compound	space group	system	method	remark	result	lab value
TiHfCN	P4/mmm	+1% biaxial strain in the (001) plane	LDA	-	density of states N(E) averaged over approximately EF ± 0.2 eV 0.282 states/eV per atom; average band velocity magnitude at EF 6.851 10⁵ m/s; E_strained − E_unstrained 4.596 meV per atom; average of the two in-plane principal stresses (tension taken as positive) 6.984 GPa	-
Hf2SSeTe2	P3m1	P3m1-ordered, unlike-pair fraction 30%	PET-OMat-S (machine-learned potential)	doubtful: it includes the strain energy of another functional's geometry	ΔE relative to the P3m1 ordered structure (20% unlike pairs) 8.184 meV per atom	-
Ti8CN3	C222	+2% biaxial strain parallel to (001)	GGA-PBE	-	density of states N(E) averaged over approximately EF ± 0.4 eV 0.506 states/eV per atom	-
HfTi3CP3	R3m	uniaxial strain ∥ [0001]: -3%	GGA-PBE	-	theoretical bandgap energy 0.0 eV	-
Ga2PAs	Pmn2_1	+2% biaxial strain parallel to (001)	GGA-PBEsol	-	lowest zone-centre optic mode frequency (negative when imaginary) 74.69 1/cm	-
WTaSe4	P-6m2	-	PBE+D3(BJ)	-	formation energy -0.7 eV/atom	-
MoW3S8	P-6m2	+2.4% shear deformation between [0001] and [11-20]	rVV10	-	theoretical smallest direct gap 1.359 eV	Mo0.25W0.75S2 (alloy, P63/mmc): optical gap 1.9 eV (1 layer, reflectance contrast at room temperature)
ZrGeO4	P4/nbm	-	HSE	-	theoretical bandgap energy 5.4 eV	-